Computed values

r²SCAN run on YGa2AlN4 (I-4m2) finished: theoretical electronic band gap = 0.91 eV
LDA run on SnSSe (C2/m) (remark: doubtful: it includes the strain energy of another functional's geometry) finished: relative energy vs. the Cm ordering with 50% heteroatomic pairs = -2.630 meV/atom
SCAN run on HfW₂N₃ (P2/m) (remark: doubtful: it includes the strain energy of another functional's geometry) finished: enthalpy of formation = -0.45 eV/atom
SCAN run on ZnO finished: theoretical electronic band gap = 1.09 eV [observed: band gap = 3.4 eV (0 K)]
PBE run on Ba₄As₃ (I4̄3d), -4.5% [001] uniaxial strain, lateral dimensions fixed finished: theoretical electronic band gap = 0.00 eV
PBEsol run on BaO6BrCl (Cc) (remark: doubtful) finished: hole conductivity effective mass (directional harmonic mean) = 5.334 m_0
PET-OMat-S (machine-learned potential) run on MnP-type PtSi finished: cell volume per atom = 15.3 Å³/atom [observed: volume = 14.79 Å³/atom (diffraction)]
PBE run on AlCu (P4/mmm), -2% (110) biaxial strain finished: D(E) averaged from about 0.2 eV below to about 0.2 eV above EF = 0.315 states/eV per atom, Fermi velocity averaged over the Fermi surface = 9.222 10⁵ m/s, strain-induced change in total energy = 8.832 meV/atom, average in-plane normal stress (+ tensile, − compressive) = -5.415 GPa
EAM (force field) run on MoAg (P2₁/m) (remark: doubtful) finished: cell volume per atom = 17.5 Å³/atom
PBEsol run on BiCoS₃ (P4mm), -2% strain applied along the [001] axis finished: cell volume per atom = 19.4 Å³/atom
PBEsol run on B2 MnPd (Pm-3m) (remark: not the ground state) finished: calculated density = 9.247 g/cm³, average nearest-neighbor distance = 2.660 angstrom, lattice parameter a = 3.071 angstrom, mean bond length between the Mn site and its 8 nearest neighbours = 2.660 angstrom [observed: a = 3.16 Å (β, CsCl type, approximate)]
PBEsol run on CsSnBrI2 perovskite (P4/mmm), +1.5% biaxial strain in the (001) plane (remark: doubtful: the gap is so narrow that the bands may be inverted) finished: conduction-band effective mass = 0.05 m_0